Computed values

Calculations on yellow-phase CsSnI3 with r2SCAN+rVV10 yield an E_f of -1.07 eV/atom.
Calculations on Ba2WS4Cl2 in C2 with r2SCAN+rVV10 yield an E_f of -1.79 eV/atom.
Calculations on Lu2SiI2 in R-3m with r2SCAN+rVV10 yield an E_f of -1.24 eV/atom.
Calculations on NaNi2Ga in Fm-3m with DFT-r2SCAN yield an E_f of 0.15 eV/atom.
With HSE06+D3, we obtain for CuSbI in R-3m an E_f of -0.12 eV/atom.
With DFT-PBE, we obtain for ThMgSb in I4/mmm an E_f of -0.57 eV/atom.
Calculations on KCdAs in P4/nmm with DFT-r2SCAN yield an E_f of -0.56 eV/atom.
Calculations on ordered Na0.25Li0.75H in Cmmm with DFT-r2SCAN yield an E_f of -0.38 eV/atom.
Calculations on Cs3MgCl5 in I4/mcm with r2SCAN+rVV10 yield an E_f of -2.33 eV/atom.
With r2SCANh, we obtain for CrVO4-type InPO4 in Cmcm an E_f of -2.28 eV/atom.
With DFT-PBEsol, we obtain for LaOF in Fddd an E_f of -3.87 eV/atom. When LaOF (R-3m) is measured, the formation enthalpy is -1211 kJ/mol (powder, 298 K, oxide melt drop solution calorimetry).
With r2SCAN+rVV10, we obtain for Tl2Zn3Se4 in Amm2 an E_f of -0.65 eV/atom.